Computed values

[PET-OMAD-S (machine-learned potential)] AlScN2 (space group C2/m, monoclinic): Hill-averaged shear modulus GH = 82.23 GPa, aggregate Young's modulus Y (VRH) = 214.1 GPa, Hill-averaged Poisson ratio = 0.302, speed of sound (longitudinal, polycrystalline) = 8.937 km s⁻¹, speed of sound (shear waves, polycrystal) = 4.763 km s⁻¹, Debye temperature derived from elastic moduli = 703.0 K
[MACE-MPA-0 (machine-learned potential)] NiNb2 (space group Fmmm, orthorhombic): atomic volume = 16 Å³ per atom
[MS1] AlFrS2 (space group C2/c, monoclinic): ΔEf = -1.5 eV/atom
[HSE06] Pb5SnTe6 (space group P-3m1): theoretical bandgap = 1.0 eV
[PBEsol+DMFT] tau-manganese aluminum (space group P4/mmm, tetragonal), uniaxial strain ∥ [100]: +1%, transverse dimensions constant: theoretical bandgap = 0.0 eV
[LDA] HfSnK2Se4 (space group P2/m, monoclinic) (remark: doubtful: it includes the strain energy of another functional's geometry): ΔEf = -1.1 eV/atom
[r2SCAN] Nb2Cu4TlKS8 (space group Pm, monoclinic), ε_biax = -1% in the (100) plane (remark: without LO-TO splitting): highest phonon wavenumber at q = 0 (without LO–TO splitting) = 447 cm^-1
[GW (G₀W₀@r2SCAN)] Sr2CAs2BrI (space group Cm, monoclinic): theoretical bandgap = 2.4 eV
[N12-SX] Cs2ScCl5 (space group P4/mmm): theoretical bandgap = 5.1 eV
[rMGGAC] SnMgRb2Se4 (space group I-4, tetragonal) (remark: doubtful: the run may have ended in a false, metastable or unconverged electronic or spin state): theoretical minimum direct band gap = 3.017 eV
[PET-OMat-S (machine-learned potential)] SrO (strontia) (space group P63/mmc, hexagonal): lattice thermal conductivity (κxx + κyy + κzz)/3 at 300 K = 6.466 W/mK, lattice thermal conductivity κ⊥ (normal to c) at 300 K = 6.044 W/mK, lattice thermal conductivity parallel to c (300 K) = 7.310 W/mK, average κL at 300 K (isotopically pure) = 6.483 W/mK [measured: SrO (Fm-3m): thermal conductivity 12 W/(m K) (300 K); SrO (cubic, Fm-3m): thermal conductivity 5 W/(m K) (293 K); SrO (rocksalt, Fm-3m): thermal conductivity 0.12 W/(cm K) (298 K)]
[HSE06] Mo5Ta3 (space group Fmmm, orthorhombic), same cell size and shape as W3Mo5: theoretical bandgap = 0.0 eV
[r2SCAN] Zn4MgS3Te2 (space group R3m, rhombohedral): atomic volume = 24 Å³ per atom
[SevenNet-l3i5 (machine-learned potential)] Ba4SeTe3 (space group Pmmm, orthorhombic): atomic volume = 42 Å³ per atom
[AM05] TiSrGe (space group P4/nmm, tetragonal), same cell size and shape as SrMnGe: density of states within about 0.2 eV of the Fermi energy = 1.242 states/eV per atom, spin polarization near the Fermi level = -12.28 %, maximum spin magnetic moment on a single atom = 0.363 μB
[PBEsol] PbBaS2 (space group Pm, monoclinic): speed of sound (shear waves, polycrystal) = 1.691 km s⁻¹, Debye temperature derived from elastic moduli = 182.6 K